Computed values

[rVV10] trigonal ordered ZrS0.5Se0.5Te (space group P3m1), +1% uniaxial strain along [11-20]: lowest zone-centre optic mode frequency (negative when imaginary) = 23.67 cm^-1
[PBEsol] monoclinic HfW2MoSi4 (space group Pm): Debye temperature from elastic constants = 432.3 K
[PBEsol] cubic NaAg3HfS4 (space group P-43m) (remark: without LO-TO splitting): highest phonon wavenumber at q = 0 (without LO–TO splitting) = 371 cm^-1
[HSE06] orthorhombic ordered Hg0.25Zn0.75S (space group Amm2): volume per atom = 21.4 Å³ per atom
[r2SCAN] orthorhombic ordered YSc0.5In0.5N2 (space group Cmmm), -1.2% biaxial strain in the (001) plane: longest N bond length in the first coordination shell = 2.451 angstrom, lattice strain Δd/d_0 of the (001) planes = 0.635 %
[HSE03] ScCdNi4 (space group F-43m): mean density of states in a window of roughly ±0.2 eV centred on E_F = 0.454 states/eV per atom
[DD-PBE0] rhombohedral SrZnC2O6 (space group R-3), +1.5% biaxial strain in the (10-10) plane, other dimensions held: theoretical min. direct gap = 8.671 eV
[PBEsol] monoclinic Na2Hf2O5 (space group C2/m), +1.5% uniaxial strain along [100]: low-frequency dielectric constant = 8.3
[LDA] hexagonal Al5C3N (space group P63mc), -0.5% uniaxial strain along [11-20]: volume per atom = 11.1 Å³ per atom; vs lab value: unstrained Al5C3N (P63mc): volume = 11.22 Å³/atom (diffraction)
[WC] cubic ordered Sc0.75Al0.25N (space group Pm-3m), at 20 GPa: volume per atom = 9.8 Å³ per atom
[PET-OMat-S (machine-learned potential)] W8AlB3 (space group P422) (remark: doubtful: the cell and its end members may not have kept one structure): energy of mixing ΔE_mix (reference states: W2B and W2Al, both in space group I4/mcm) = 28.03 meV/atom
[N12-SX] trigonal Sc2HfIr2 (space group P-3m1): theoretical E_gap = 0.00 eV
[AM05] trigonal Cd2BeSSe2 (space group P3m1): conduction-band effective mass = 0.12 m0
[r2SCAN] rhombohedral Ca2BiI (space group R-3m): Debye temperature from elastic constants = 176.1 K
[PBEsol] cubic Co2Si (space group Fm-3m), +2% biaxial strain in the (001) plane: lowest zone-centre optic mode frequency (negative when imaginary) = 228.5 cm^-1
[WC] cubic SrCu4In (space group F-43m): mean density of states in a window of roughly ±0.2 eV centred on E_F = 0.442 states/eV per atom
[r2SCAN] 2H-CuAlO2, at 8 GPa: relative volume variation = -3.957 %
[r2SCAN+D4] CuBC4N4 (space group P-43m), -4.5% uniaxial strain along [001], other dimensions held (remark: without LO-TO splitting): highest phonon wavenumber at q = 0 (without LO–TO splitting) = 2368 cm^-1
[r2SCAN+rVV10+SOC] trigonal ZrVS3Se (space group P3m1): mean density of states in a window of roughly ±0.2 eV centred on E_F = 0.262 states/eV per atom, max. atomic spin moment m_s = 1.354 Bohr magnetons, highest atom-resolved orbital moment m_L in absolute value = 0.025 Bohr magnetons
[PBEsol] hexagonal AgRu2 (space group P63/mmc): electrical resistivity at 300 K = 24.7 micro-ohm cm
[PET-MAD-S 1.6 (machine-learned potential)] tetragonal TaAl (space group P4/nmm): volume per atom = 17.2 Å³ per atom
[HISS] cubic FeRuRhGe (space group F-43m): theoretical E_gap = 0.00 eV
[HSE06] monoclinic ordered Sr0.5Ca0.5Cd2O3 (space group C2): frequency of the highest optical mode at Γ in the computed cell = 479.2 cm^-1, energy of mixing ΔE_mix (reference states: SrCa5O6 and SrCd5O6, both in space group C2/m) = -8.208 meV/atom
[optB88-vdW] YB2C2 (space group P4/mbm): mean density of states in a window of roughly ±0.2 eV centred on E_F = 0.182 states/eV per atom
[AK13] tetragonal Na2GaF5 (space group P4/mmm): mean clamped-ion dielectric constant = 1.679, n_∞ (orientational average) = 1.296, birefringence (n_e − n_o) = 0.018
[HSE06] trigonal ordered ZnS0.25Se0.25Te0.5 (space group P3m1): volume per atom = 25.2 Å³ per atom
[PBEsol] tetragonal La2InCd (space group P4/mmm) (remark: without LO-TO splitting): highest phonon wavenumber at q = 0 (without LO–TO splitting) = 104 cm^-1
[r2SCAN] rhombohedral Ni3C (space group R-3c): mean density of states in a window of roughly ±0.2 eV centred on E_F = 0.619 states/eV per atom
[MACE-MPA-0 (machine-learned potential)] cubic RbMgRhH6 (space group F-43m): volume per atom = 11.6 Å³ per atom
[PBEsol] monoclinic InB3P4 (space group Cm): volume per atom = 14.4 Å³ per atom
[rVV10] ZrTa3Si2Ge2Te4 (space group Fmm2): volume per atom = 22.7 Å³ per atom
[PBEsol] ZrNi5 (space group Cmmm), +1.6% uniaxial strain along [010], other dimensions held: mean density of states in a window of roughly ±0.2 eV centred on E_F = 1.049 states/eV per atom, ΔE vs. the undeformed cell = 2.567 meV/atom, uniaxial stress (tension positive) = 4.029 GPa